SbSeI (Pnma) | DFT (r2SCAN) | volume 36.1 Å³/atom; vs observed: volume 31.15 Å³/atom (diffraction)
RbLuO2 (R-3m), gap: G0W0, wavelength: 589, thickness: 500 | DFT (r2SCAN) | computed Kane energy of the transition across the least direct gap 2.42 eV
SnRbF3 (P2_1/m) | rev-vdW-DF2 | volume 21.9 Å³/atom; vs observed: SnRbF3 (P21/c): volume 20.64 Å³/atom (296 K, diffraction)
Al3Rh4Fe (I4/mmm) | DFT (r2SCAN) | density 8.61 g/cm³ | energy above competing phases 2 meV/atom | cohesive energy 5.59 eV/atom | states at Fermi level 0.24 per eV per atom